Computed values

GW (G₀W₀@PBEsol) predicts that ordered In₀.₅Ga₀.₂₅Al₀.₂₅N (space group No. 156) (biaxially strained by +1% in the (0001) plane) has a theoretical smallest valence-to-conduction band gap at the same k-point of 1.151 eV.
DFT (PBE) gives Al2CS (space group R3m) (-2% biaxial strain in the (0001) plane) a theoretical smallest valence-to-conduction band gap at the same k-point of 1.735 eV.
DFT-LDA predicts that ordered CdSe₀.₂₅Te₀.₇₅ (space group No. 160) has a theoretical smallest valence-to-conduction band gap at the same k-point of 0.163 eV.
HSE06@PBE predicts that ZnO (zinc oxide) (space group No. 136) has a theoretical smallest valence-to-conduction band gap at the same k-point of 2.476 eV. In experiments on ZnO (adamantine, P63mc), the band gap is 3.3 eV (300 K).
DFT (PBEsol) gives ordered K₀.₅Li₀.₅NbSe₂ (space group No. 164) a theoretical smallest valence-to-conduction band gap at the same k-point of 1.333 eV.
SCAN predicts that CaPbSn2O6 (space group Pmm2) (on the lattice of CaPbZr2O6) has a theoretical smallest valence-to-conduction band gap at the same k-point of 2.116 eV.
PBE+D3 gives ordered Sn₀.₅Si₀.₅O₂ (space group No. 65) (+1% uniaxial deformation along [100]) a theoretical smallest valence-to-conduction band gap at the same k-point of 1.368 eV.
DFT (PBE) predicts that Zr₂PbSrO₆ (space group No. 25) (external pressure of 5 GPa) has a theoretical smallest valence-to-conduction band gap at the same k-point of 3.426 eV.
GW (G₀W₀@PBEsol) gives AlP (aluminum phosphide) (space group No. 216) (constrained to the AlAs lattice) a theoretical smallest valence-to-conduction band gap at the same k-point of 3.176 eV. As measured, unstrained AlP (F-43m) has a smallest direct gap of 3.62 eV (experimental value from Madelung's handbook).
GW (G₀W₀@PBE) predicts that GaAlO3 (space group R32) (-3.6% biaxial strain in the (10-10) plane) has a theoretical smallest valence-to-conduction band gap at the same k-point of 6.310 eV. Experiment gives GaAlO3 (alloy, R-3c) a band gap of 6.45 eV (film, XPS energy-loss onset).
DFT (PBE) predicts that Y2Sc2AlN5 (space group R-3m) has a theoretical smallest valence-to-conduction band gap at the same k-point of 1.151 eV.
r2SCAN meta-GGA gives Ag₃VO₄ (silver orthovanadate) (space group No. 2) (biaxially strained by +1% in the (001) plane) a theoretical smallest valence-to-conduction band gap at the same k-point of 1.446 eV.
PBE0@PBE predicts that zinc-blende CdS (space group F-43m) has a theoretical smallest valence-to-conduction band gap at the same k-point of 2.750 eV. As measured, it has a band gap of 2.5 eV (cubic, 298 K).
HSE06@PBE predicts that Hg₂TeO₃ (mercury(I) tellurite) (space group No. 28) (external pressure of 0.5 GPa) (remark: doubtful: the step to a band edge, which was taken from another method's bands, may not hold here) has a theoretical smallest valence-to-conduction band gap at the same k-point of 2.912 eV.
HSE06 hybrid DFT gives ordered CdS₀.₂₅Se₀.₅Te₀.₂₅ (space group No. 156) (biaxially strained by -1% in the (0001) plane) a theoretical smallest valence-to-conduction band gap at the same k-point of 0.583 eV.
WC gives CaCl2 (space group P42/mnm) (at 6 GPa) a theoretical smallest valence-to-conduction band gap at the same k-point of 5.238 eV. Measurements on CaCl2 (Pnnm) at ambient pressure find a band gap of 10.5 eV (single crystal, XPS and quantum yield).
HSE06 hybrid DFT predicts that ScNiP (space group F-43m) has a theoretical smallest valence-to-conduction band gap at the same k-point of 1.728 eV.
GW (G₀W₀@PBE) gives wurtzite gallium phosphide a theoretical smallest valence-to-conduction band gap at the same k-point of 2.158 eV. As measured, GaP (P63mc) has a band gap of 2.19 eV (nanostructure, film, 10 K, photoluminescence excitation).
GW (G₀W₀@PBE) gives tetragonal PbTiO3 (space group P4mm) (-2% biaxial strain in the (001) plane) a theoretical smallest valence-to-conduction band gap at the same k-point of 4.445 eV.
HSE06@PBE predicts that SnHfSr₂O₆ (space group No. 123) (external pressure of 6 GPa) has a theoretical smallest valence-to-conduction band gap at the same k-point of 5.266 eV.
r2SCAN meta-GGA predicts that HfY₂SiO₇ (space group No. 8) has a theoretical smallest valence-to-conduction band gap at the same k-point of 5.389 eV.
r2SCAN+rVV10 predicts that Cs₂S₃ (dicesium trisulfide) (space group No. 36) has a theoretical smallest valence-to-conduction band gap at the same k-point of 1.710 eV.
DFT-LDA predicts that In₂S₃ (indium sulfide) (space group No. 166) (+2% uniaxial deformation along [11̄00]) has a theoretical smallest valence-to-conduction band gap at the same k-point of 0.784 eV. As measured, unstrained In2S3 (β, I41/amd) has a smallest direct gap of 2.0 eV (300 K, optical).
MS2 predicts that AlNbO₄ (aluminum niobate) (space group No. 115) has a theoretical smallest valence-to-conduction band gap at the same k-point of 2.343 eV.